Calculated properties

With DFT (r2SCAN), we obtain for α′-Ag₃In a V/N of 18 A^3/atom. When it is measured, the volume is 17.79 Å³/atom (diffraction).
With DFT-PBEsol, we obtain for TiNbO₄ in Cmmm, No. 65 a V/N of 11 A^3/atom.
Calculations on TmCrSi₃ in P6₃/mmc, No. 194 with DFT-PBE yield a V/N of 16 A^3/atom.
Calculations on Zn₂HgS₃ in P3m1, No. 156 with MACE-MPA-0 (machine-learned potential) yield a V/N of 22 A^3/atom.
Calculations on BaCaAu2Si2 in Pmm2 with PET-OMAD-S (machine-learned potential) yield a V/N of 24 A^3/atom.
With rigid-ion Morse (force field), we obtain for ScAlO₃ in C2/c, No. 15 a V/N of 10 A^3/atom. When ScAlO3 (Pnma) is measured, the volume is 9.30 Å³/atom (diffraction).
Calculations on MoCo₂Al in Fm3̄m, No. 225 (uniaxial strain ∥ [001]: +1.5%) with EAM (force field) yield a V/N of 14 A^3/atom.
Calculations on WPt in Pmma (-3% biaxial strain in the (100) plane) with DFT-PBE yield a V/N of 15 A^3/atom.
With rigid-ion Morse (force field), we obtain for Al₂O₃ in R3m, No. 160 a V/N of 9 A^3/atom. Experiment gives Al2O3 (R-3c) a volume of 8.50 Å³/atom (diffraction).
Calculations on L12 ScGa₃ with DFT (r2SCAN) yield a V/N of 17 A^3/atom. As measured, ScGa3 (Pm-3m) has a volume of 17.17 Å³/atom (diffraction).
With DFT (r2SCAN), we obtain for CoPtNi₂Si₄ in Pm, No. 6 a V/N of 13 A^3/atom.
With DFT-PBEsol, we obtain for PbZnSe2 in R-3m a V/N of 23 A^3/atom.
Calculations on PbZnAsI in Pmm2, No. 25 with DFT-PBEsol yield a V/N of 33 A^3/atom.
With BLYP+D4, we obtain for stishovite (SiO₂) in P4₂/mnm, No. 136 a V/N of 8 A^3/atom. In the lab, SiO2 (P42/mnm) shows a volume of 7.76 Å³/atom (diffraction).
With DFT (LDA), we obtain for In₂GaSe₃ in C2/m, No. 12 (under biaxial strain of -1.5% in the (001) plane) a V/N of 24 A^3/atom.
With DFT-PBEsol, we obtain for HfZrO₄ in P4̄m2, No. 115 (under biaxial strain of +1.5% in the (001) plane) a V/N of 11 A^3/atom.
With PET-OMAD-S+D3(BJ) (machine-learned potential), we obtain for Ba₂TiSnO₆ in P4/mmm, No. 123 a V/N of 13 A^3/atom.
Calculations on CuAlSSe in R3m, No. 160 with DFT-PBE yield a V/N of 21 A^3/atom.
With PBE+D3(BJ), we obtain for cubic Na₃SbSe₄ in I4̄3m, No. 217 (under biaxial strain of +2.4% in the (001) plane) a V/N of 26 A^3/atom. As measured, unstrained Na3SbSe4 (I-43m) has a volume of 26.38 Å³/atom (diffraction).
Calculations on SnHf2MoS8 in P3m1 with DFT (LDA) yield a V/N of 20 A^3/atom.
With SevenNet-0 (machine-learned potential), we obtain for Sr₃Hf₂SnO₉ in P3̄m1, No. 164 a V/N of 14 A^3/atom.
Calculations on Hf₂GeSi₃ in C2, No. 5 with DFT-PBEsol yield a V/N of 16 A^3/atom.
With revPBE, we obtain for L10 NiFe in P4/mmm a V/N of 12 A^3/atom. As measured, it has a volume of 11.49 Å³/atom (diffraction).
Calculations on Zn₂SiO₄-II (under biaxial strain of -1% in the (001) plane) with DFT-PBEsol yield a V/N of 11 A^3/atom. In the lab, unstrained Zn2SiO4 (R-3) shows a volume of 12.46 Å³/atom (diffraction).